DFT-PBEsol run on CaCd2P2 [P-3m1], -1% biaxial strain in the (0001) plane finished: mh* (harmonic average over directions) = 0.180 m₀, strain energy = 2.315 meV/atom, mean in-plane stress (negative in compression) = -1.540 GPa
DFT-PBEsol run on Al₅PAs₄ [R3m, rhombohedral], +0.5% (0001) biaxial strain (remark: without LO-TO splitting) finished: ω_max(Γ) = 432 cm-1
DFT-PBE run on neodymium orthoferrite [Pm3̄m, cubic], at 10 GPa (remark: not the ground state) finished: calculated band-gap energy = 0.00 eV; vs experimental value: NdFeO3 (orthorhombic, Pnma) at ambient pressure: optical gap = 2.06 eV
PBE0+D3(BJ)-ATM run on KMgScN₂ (potassium magnesium scandium nitride) [P4̄m2, tetragonal], +1.6% axial strain in the [001] direction finished: calculated smallest valence-to-conduction band gap at the same k-point = 4.129 eV
DFT-PBE run on PtNi₅Al₂ intermetallic [R3̄m, rhombohedral] finished: ΔEf = -0.41 eV atom⁻¹
DFT-PBE run on CSi₃ [P3m1, trigonal] finished: average volume per atom = 14.9 A^3/atom
DFT-PBE run on La2Zn17 [R-3m], +2.25% uniaxial strain along [1-100] finished: average volume per atom = 17.1 A^3/atom; vs experimental value: unstrained La2Zn17 (R-3m): volume = 16.89 Å³/atom (diffraction)
MS2 run on MgYAuPb intermetallic [F4̄3m, cubic] finished: average volume per atom = 22.8 A^3/atom
rev-vdW-DF2 run on 2H-SiC [P63mc], started as wurtzite finished: ΔEf = -0.28 eV atom⁻¹; vs experimental value: SiC (phase not stated): formation enthalpy = -65.3 kJ/mol (298 K, marked uncertain)
SCAN run on InHgO [Cmme], at 9 GPa finished: average volume per atom = 17.8 A^3/atom
r2SCAN+D3(BJ) run on MgCdCl₄ (magnesium cadmium chloride), ultrathin sheet finished: ionization potential (IP) = 8.29 eV
PW91 run on TaNb₃N₄ (tantalum niobium nitride) [P6̄m2, hexagonal], +1.5% axial strain in the [0001] direction (remark: doubtful) finished: near-Fermi-level density of states (DOS, window half-width ≈ 0.2 eV) = 0.081 states/eV per atom